At the r2SCAN+rVV10 level, HgBeTe₂ (space group Pna2₁) (at 300 K) shows a median free path (heat carriers) of 130 nm, a median speed (heat carriers) of 1.6 km/s and a median lifetime (heat carriers) of 63 ps. In experiments on Fe3O4 (spinel, Fd-3m), the bulk modulus is 198 GPa (300 K, powder XRD equation of state). According to r2SCAN+U, ferroferric oxide (Fe₃O₄) (space group Imma) has a bulk modulus of 190 GPa. In experiments on Ta2N (hexagonal, P63/mmc), the resistivity is 263 μΩ cm. At the PBEsol + spin-orbit coupling level, Ta2N (space group P-31m) shows a resistivity at 300 K (a) of 40 μΩ cm and a resistivity at 300 K (c) of 19 μΩ cm. At the r2SCAN + spin-orbit coupling level, AgIn3As2S2 (space group P-4m2) (remark: The undoped crystal's own electrons and holes change the coefficient by 10 μV/K or more up to 10¹⁸ per cm³ at 300 K, up to 10¹⁹ at 600 K and up to 10²⁰ at 900 K, and the second set's often at heavier doping and lower temperature too. Those values, of which some even have their sign reversed, hang on the gap, and on giving electrons and holes the same relaxation time. r2SCAN usually makes a gap too narrow. HSE06 gives these bands a gap of 0.66 eV) shows a undoped Seebeck coefficient with scattering by density of states (300 K) of -283 μV/K, a undoped Seebeck coefficient with scattering by density of states (600 K) of -125 μV/K and a undoped Seebeck coefficient with scattering by density of states (900 K) of -83 μV/K. According to HSE06 + spin-orbit coupling, hole-type charge carriers in BeSnAsP (space group I2₁2₁2₁) has a highest power factor over relaxation time (300 K) of 7.9 ×10¹⁰ W/(m K² s), a highest power factor over relaxation time (600 K) of 29 ×10¹⁰ W/(m K² s) and a highest power factor over relaxation time (900 K) of 58 ×10¹⁰ W/(m K² s). According to r2SCAN+U+rVV10, BiCrO4 (space group P2/c) has a volume of 14.4 Å³ per atom. At the HSE06 + spin-orbit coupling level, hole-type charge carriers in ZnSn₂O₅ (space group Cmcm) shows a Seebeck coefficient at 900 K (doping 1e+18 per cm³) of 782 μV/K, a Seebeck coefficient at 900 K (doping 1e+19 per cm³) of 584 μV/K, a Seebeck coefficient at 900 K (doping 1e+20 per cm³) of 385 μV/K and a Seebeck coefficient at 900 K (doping 1e+21 per cm³) of 185 μV/K. At the r2SCAN + spin-orbit coupling level, hole-type charge carriers in Cs₂LiVO₄ (space group Cmc2₁) (remark: The holes are so heavy that they may hop rather than move in bands, which the calculation assumes) shows a Seebeck coefficient at 900 K (doping 1e+18 per cm³) of 858 μV/K, a Seebeck coefficient at 900 K (doping 1e+19 per cm³) of 660 μV/K, a Seebeck coefficient at 900 K (doping 1e+20 per cm³) of 461 μV/K and a Seebeck coefficient at 900 K (doping 1e+21 per cm³) of 263 μV/K. At the r2SCAN+rVV10 level, AgCd₂InS₄ (space group I-42m) shows an isochoric specific heat at 298 K of 0.320 J/(g K). At the DFT-r2SCAN level, cubic rubidium calcium fluoride (remark: without LO-TO splitting) shows a highest zone-center phonon frequency of 417 cm⁻¹. At the r2SCAN and r2SCAN+rVV10 level, Sr4Bi2O (space group I4mm) shows a static dielectric constant of 22.6. According to DFT-PBEsol, GdRhSi₃ (space group I4mm) has a plasma energy (carriers by spin, each) of 2.5 eV, a states at Fermi level (carriers by spin, each) of 0.19 per eV per atom, an electron phonon coupling lambda (carriers by spin, each) of 0.39 and a transport electron phonon coupling (carriers by spin, each) of 0.39. According to DFT-r2SCAN, silver zinc tin sulfide (Ag₂ZnSnS₄) (space group I-4) has an electron Frohlich coupling of 0.356, an electron polaron binding of 12 meV, an electron polaron mass of 0.17 m_e, a hole Frohlich coupling of 0.690, a hole polaron binding of 24 meV and a mean longitudinal polar phonon of 34 meV. At the DFT-r2SCAN level, SrAlSiN₃ (space group P2₁) (remark: signs depend on the cell's orientation) shows a Pockels coefficient (r22) of 1.57 pm/V, a Pockels coefficient (r61) of -0.43 pm/V, a Pockels coefficient (r41) of 0.26 pm/V, a Pockels coefficient (r63) of 0.25 pm/V, a Pockels coefficient (r52) of 0.21 pm/V and a Pockels coefficient (r32) of 0.18 pm/V. At the DFT-r2SCAN level, TbRh2Ge2 (space group I4/mmm) shows a rms displacement along one axis at 0 K (Tb) of 0.036 Å, a rms displacement along one axis at 0 K (Rh) of 0.034 Å and a rms displacement along one axis at 0 K (Ge) of 0.037 Å. According to r2SCAN+rVV10, SrAu2SiS4 (space group I222) has a theoretical least direct gap with spin-orbit coupling of 1.72 eV.